First-principles data

compound & symmetry & system & theory & remark & result & observed \\
\hline
AlZnCuMn & P4mm & - & MACE-MPA-0 (machine-learned potential) & - & bulk modulus B 120 GPa & - \\
monoclinic ZrO2 & P21/c & +1.5% biaxial strain in the (001) plane & rigid-ion Morse (force field) & - & mean atomic volume 12.0 Å³ per atom & unstrained ZrO2 (P21/c): volume 11.88 Å³/atom (diffraction) \\
Ta$_{2}$NbO$_{6}$ & P$\bar{3}$m1 & under biaxial strain of +2.4% in the (0001) plane & r2SCAN meta-GGA & without LO-TO splitting & highest optical phonon frequency at Γ 608 cm⁻¹ & - \\
SnHf$_{2}$Sr$_{3}$O$_{9}$ & P$\bar{3}$m1 & under biaxial strain of -0.8% in the (0001) plane & WC & - & calculated band-gap energy 4.25 eV & - \\
ScMg$_{4}$RbAs$_{4}$ & P2/m & under biaxial strain of +3% in the (001) plane & HSE03 & - & calculated minimum direct band gap 0.935 eV & - \\
Al$_{8}$YK & C2/m & - & DFT-LDA & - & calculated band-gap energy 0.00 eV & - \\
tantalum dioxide fluoride & P4$_{2}$/mmc & under biaxial strain of -1.5% in the (001) plane & GGA-PBE & - & calculated band-gap energy 2.17 eV & unstrained TaO2F (Pm-3m): optical gap 4.1 eV (powder, diffuse reflectance) \\
SnGe$_{3}$Si$_{2}$N$_{8}$ & Pm & - & r2SCAN meta-GGA & - & calculated minimum direct band gap 2.699 eV & - \\
rock-salt silver monochloride & Fm$\bar{3}$m & +2.4% (111) biaxial strain, out-of-plane dimension fixed & GGA-PBE & doubtful & hole eff. mass (directional harmonic avg.) 0.773 m_e & - \\
SnSiC$_{2}$ & P$\bar{4}$m2 & +0.8% strain applied along the [100] axis & HSE06 hybrid DFT & - & calculated minimum direct band gap 2.670 eV & - \\
zirconium(IV) silicate & P$\bar{4}$m2 & - & optB88-vdW & - & calculated band-gap energy 2.20 eV & ZrSiO4 (body-centred tetragonal, I41/amd): band gap 6.5 eV (approximate) \\
Ir$_{2}$Mn$_{5}$Mo & Amm2 & under biaxial strain of -1.6% in the (010) plane & GGA-PBE & - & density of electronic states g(E) within roughly 0.2 eV on either side of the Fermi level 1.151 states/eV per atom & - \\
stannic sulfide & - & freestanding sheet & GGA-PBE & - & calculated minimum direct band gap 1.808 eV & - \\
AlCNi$_{3}$ & Pm$\bar{3}$m & - & GGA-PBE & doubtful & elastic modulus C$_{11}$ 367.3 GPa; elastic modulus C$_{12}$ 110.3 GPa; Poisson's ratio ν$_{H}$ in the Hill approximation 0.327; polycrystalline longitudinal sound velocity 6.692 km s⁻¹ & - \\
GeSnS3Se & P3m1 & - & PBE+D3(BJ) & - & E$_{f}$ -0.37 eV/atom & - \\
GeSi$_{5}$C$_{2}$ & R3m & under biaxial strain of +2% in the (0001) plane & GGA-PBEsol & - & mean atomic volume 14.7 Å³ per atom & - \\
NaTlZn2Br6 & Pmm2 & at 5 GPa & HSE06@PBE & - & calculated band-gap energy 3.16 eV & - \\
B6N5As & R32 & - & DFT-LDA & doubtful: it includes the strain energy of another functional's geometry & E$_{f}$ -0.89 eV/atom & - \\
SnSSe & - & sheet & r2SCAN meta-GGA & - & ionization potential 6.51 eV & - \\
CoCuAl & F-43m & - & MS2 & - & mean atomic volume 13.5 Å³ per atom & - \\
rock-salt lanthanum mononitride & - & - & PET-OMAD-S (machine-learned potential) & - & mean atomic volume 18.5 Å³ per atom & volume 18.50 Å³/atom (diffraction) \\
AlInO$_{3}$ & R32 & under biaxial strain of +1% in the (0001) plane & HSE06@PBE & - & calculated minimum direct band gap 4.352 eV & - \\
Pb$_{2}$AsTaO$_{6}$ & Pmm2 & at the lattice parameters of Pb$_{2}$SbTaO$_{6}$ & GGA-PBE & doubtful & hole eff. mass (directional harmonic avg.) 0.785 m_e & - \\
FeRuSr$_{2}$O$_{6}$ & P4/mmm & - & r2SCAN meta-GGA & - & density of electronic states g(E) within roughly 0.2 eV on either side of the Fermi level 0.217 states/eV per atom; largest local spin magnetic moment μ$_{spin}$ 3.265 Bohr magnetons & - \\